Calculated properties

Calculations on a sheet of SnBr2 with DFT (PBEsol) yield a calculated lowest direct bandgap of 2.596 eV.

Calculations on aluminum orthophosphate [I4̄] with GLLB-SC yield a directionally averaged hole effective mass (harmonic mean) of 4.683 mₑ.

Calculations on Co2HfV2 [I4/mmm] with DFT (PBEsol) yield a volume of 14.1 Å³/atom.

Calculations on RbPb₂I₅ [I4/mcm] (under 6 GPa pressure) with PBEsol+D3 yield a directionally averaged hole effective mass (harmonic mean) of 0.498 mₑ.

With DFT-LDA, we obtain for Li₂FeCoO₄ [C2/m] a total magnetic moment per atom of 0.12 μB/atom.

Calculations on Sb₂RuFeO₆ [C2/m] with MACE-MPA-0 (machine-learned potential) yield a volume of 13.1 Å³/atom.

Calculations on La₂YAlO₆ [Amm2] with WC yield a calculated band gap E_g of 2.76 eV.

With r2SCAN meta-GGA, we obtain for Ag₄OS [P4̄3m] a formation enthalpy of -0.14 eV/atom.

Calculations on calcium sulphate [F4̄3m] with DFT (PBEsol) (remark: doubtful) yield a directionally averaged hole effective mass (harmonic mean) of 3.794 mₑ.

Calculations on Rb₂CoGe₂O₆ [C222₁] with PBE+U yield a lattice parameter a of 6.768 Å, a b of 10.04 Å and a c-axis lattice parameter of 11.09 Å.

With PBE+U, we obtain for MnBiS₂Cl [C2/m] (+3% (001) biaxial strain) a highest spin moment of any atom of 4.557 μB.

Calculations on YIn2N3 [P-3m1] with r2SCAN meta-GGA (remark: without LO-TO splitting) yield a highest-frequency Γ mode without LO–TO splitting of 580 1/cm.

Calculations on Si3C [P21/m] with r2SCAN meta-GGA yield a Si-site bond distance averaged over the first neighbor shell of 2.157 Å.

Calculations on D022 tantalum trialuminide [I4/mmm] (-1% strain applied along the [001] axis) with PET-OMat-S (machine-learned potential) yield a softest optical mode frequency at q = 0 (negative if unstable) of 170.2 1/cm.

With DFT (PBEsol), we obtain for Co₂IrPd₂Si₅ [P4mm] (under 3 GPa pressure) a DOS within ~0.2 eV of E_F of 0.565 states/eV per atom.

Calculations on RuCr₂Pd [P4/mmm] with DFT (PBEsol) yield a volume of 13.4 Å³/atom.

Calculations on TiHf₂NbO₈ [Pmmm] (+2.4% (100) biaxial strain) with DFT (PBEsol) yield a highest spin moment of any atom of 0.239 μB and a mean in-plane stress (negative in compression) of 8.495 GPa.

Calculations on SnGe [F-43m] with GFN1-xTB (tight binding) yield a Voigt–Reuss–Hill shear modulus of 22.67 GPa, a Young's modulus (Voigt–Reuss–Hill average) of 60.93 GPa, a total-energy difference E − E_P3m1 of -53.09 meV per atom, a Voigt-Reuss-Hill Poisson ratio ν_VRH of 0.344, an empirical-model Hv of 3.423 GPa and a longitudinal wave velocity of the polycrystalline aggregate of 4.117 km s⁻¹.

With DFT (PBEsol), we obtain for W₄ZrN₅ [I4/m] (under 3 GPa pressure) a DOS within ~0.2 eV of E_F of 0.350 states/eV per atom.

With DFT (PBE), we obtain for GeSi₃C₃Sn [P3m1] a formation enthalpy of 0.40 eV/atom.

With DFT (PBE), we obtain for Ta2NbPSe10 [Pmm2] (remark: doubtful: it includes the strain energy of another functional's geometry) a formation enthalpy of -0.19 eV/atom.

Calculations on cubic strontium titanium oxide [Pm3̄m] (+1.5% [111] uniaxial strain, lateral dimensions fixed) with SevenNet-l3i5 (machine-learned potential) (remark: without LO-TO splitting) yield a highest-frequency Γ mode without LO–TO splitting of 500 1/cm. In experiments on unstrained SrTiO3 (cubic perovskite, Pm-3m), the highest zone-centre phonon is 546 cm⁻¹ (earlier experimental reports).

With DFT (PBEsol), we obtain for HfZrSi2Se8 [Pmm2] (at 7.5 GPa) a lattice parameter a of 3.445 Å, a b of 5.005 Å, a c-axis lattice parameter of 13.96 Å, a ρ of 6.607 g cm⁻³, a mean nearest-neighbour (NN) spacing of 2.460 Å and a ⟨d⟩ from the Se site to its 2 NNs of 2.477 Å.

Calculations on ordered Hf₀.₅Zr₀.₂₅Ti₀.₂₅O₂ [Pm] (+4.5% (010) biaxial strain) with DFT (PBE) yield a directionally averaged hole effective mass (harmonic mean) of 1.246 mₑ.